Simulation summary

HSE gives BaSrPdAg (Amm2) (-1% biaxial strain in the (001) plane) an atomic volume of 31.8 A^3/atom.
HSE gives LaMn2Ge2N (Cmmm) (+2% biaxial strain in the (001) plane, other dimensions held) a near-Fermi-level density of states (DOS, window half-width ≈ 0.4 eV) of 0.382 states/eV per atom, a maximum local spin moment of 3.920 μ_B, a strain energy per atom of 8.091 meV/atom and an average in-plane normal stress (+ tensile, − compressive) of 3.636 GPa.
PET-OMat-S (machine-learned potential) gives HfRu2Ga (P4/mmm) a lowest optical phonon frequency at Γ (imaginary shown as negative) of 107.7 cm⁻¹.
GGA-PBEsol predicts that CaZn2Ag2 (I4/mmm) has a resistivity ρ at 300 K of 9.4 micro-ohm cm.
HSE predicts that Mn3Sn (Fm-3m) (remark: not the ground state) has a near-Fermi-level density of states (DOS, window half-width ≈ 0.2 eV) of 0.558 states/eV per atom, a spin polarisation in the vicinity of the Fermi level of -70.27 % and a maximum local spin moment of 4.320 μ_B. When Mn3Sn (P63/mmc) is measured, the ordered moment is 2.54 μB (single crystal, for Mn, single-crystal neutron diffraction at 300 K).
HSE gives ordered Sn0.25Si0.75 (Pmmn) (-3% uniaxial strain along [010]) a computed minimum direct band gap of 0.949 eV.
rSCAN predicts that NbRhNi2 (P4/mmm) has a ΔHf of -0.38 eV/atom.
r²SCAN predicts that Ta2ZrMoP4 (P3m1) has a near-Fermi-level density of states (DOS, window half-width ≈ 0.2 eV) of 0.278 states/eV per atom.
HSE gives W2SiGe (Pmmm) a computed band gap of 0.00 eV.
DFT-LDA predicts that tetragonal FeSi2 (-2.4% biaxial strain in the (001) plane, other dimensions held) (remark: without LO-TO splitting) has a highest Γ-point phonon frequency of 583 cm⁻¹.
optB88-vdW gives NbIrPb (F-43m) a ΔHf of -0.06 eV/atom.
HSE gives Ni3Sn (P63/mmc) (-2.4% uniaxial strain along [1-100]) an atomic volume of 12.4 A^3/atom. Measurements on unstrained Ni3Sn (P63/mmc) find a volume of 12.89 Å³/atom (diffraction).
rev-vdW-DF2 predicts that SnInBiSe (P3m1) has an atomic volume of 33.6 A^3/atom.
GGA-PBEsol gives Pd2CuSn4 (R-3m) (+0.8% biaxial strain in the (10-10) plane) a near-Fermi-level density of states (DOS, window half-width ≈ 0.2 eV) of 0.373 states/eV per atom, a strain energy per atom of 0.953 meV/atom and an average in-plane normal stress (+ tensile, − compressive) of 0.916 GPa.
PET-OMat-S (machine-learned potential) predicts that CsRbMg3SiAs4 (P2) has an atomic volume of 28.7 A^3/atom.
r²SCAN+rVV10 gives Ca4GeP (P4/mmm) a near-Fermi-level density of states (DOS, window half-width ≈ 0.4 eV) of 0.358 states/eV per atom.
r²SCAN gives CoBi2O6 (P-31m) (+2.4% uniaxial strain along [0001], other dimensions held) a strain energy per atom of 3.073 meV/atom.
r²SCAN+SOC gives YLu3Zr2P6 (Amm2) (-1.5% biaxial strain in the (010) plane) a near-Fermi-level density of states (DOS, window half-width ≈ 0.4 eV) of 0.248 states/eV per atom.
GFN1-xTB (tight binding) predicts that Zr2SSe3 (P-3m1) (remark: doubtful: it relaxed to a cell whose proportions differ from the given one's by over 8%) has an atomic volume of 23.8 A^3/atom.
GGA-PBEsol gives AlB2N2P (I-4m2) a mh* (harmonic average over directions) of 0.369 m_0, a Hill-averaged shear modulus GH of 166.3 GPa, an E_Hill of 397.5 GPa, a C11 of 472.3 GPa and a C12 of 33.66 GPa.
HSE predicts that WInO4 (Cmmm) (+1% biaxial strain in the (001) plane) has a strain energy per atom of 2.528 meV/atom and an average in-plane normal stress (+ tensile, − compressive) of 3.381 GPa.
TASK gives ordered Ba0.5Sr0.5C2 (P-1) a CBM effective mass of 0.55 m_0.
MACE-MPA-0+D3(BJ) (machine-learned potential) predicts that ZrSn2S5Se (P3m1) has a lowest optical phonon frequency at Γ (imaginary shown as negative) of 25.00 cm⁻¹.
HSE gives NbVMo2 (F-43m) a ΔHf of -0.08 eV/atom.
vdW-DF-cx gives GeF4 (I-43m) (at 4 GPa) a lowest optical phonon frequency at Γ (imaginary shown as negative) of 143.7 cm⁻¹.
optB88-vdW predicts that Pd3Sn (Pmmn) (on the lattice of Cu3Sn) has a near-Fermi-level density of states (DOS, window half-width ≈ 0.2 eV) of 0.328 states/eV per atom.
HSE predicts that ordered SrAgP0.5As0.5 (P-6m2) (at 2 GPa) has a computed minimum direct band gap of 0.711 eV.
TM predicts that Ba2CoAgN (P4/mmm) has an atomic volume of 23.2 A^3/atom.
DFT-LDA predicts that LiZr3 (Pmmn) has a near-Fermi-level density of states (DOS, window half-width ≈ 0.2 eV) of 1.059 states/eV per atom.
r²SCAN predicts that NbMoAl10 (P312) has a near-Fermi-level density of states (DOS, window half-width ≈ 0.4 eV) of 0.381 states/eV per atom.
HSE gives orthorhombic CaTiO3 (Pnma) an atomic volume of 11.1 A^3/atom. When CaTiO3 (Pnma) is measured, the volume is 11.17 Å³/atom (298 K, diffraction).
B1WC predicts that SnO2 (Cc) has a computed minimum direct band gap of 3.901 eV. In the lab, SnO2 (P42/mnm) shows a band gap of 3.6 eV (300 K, optical).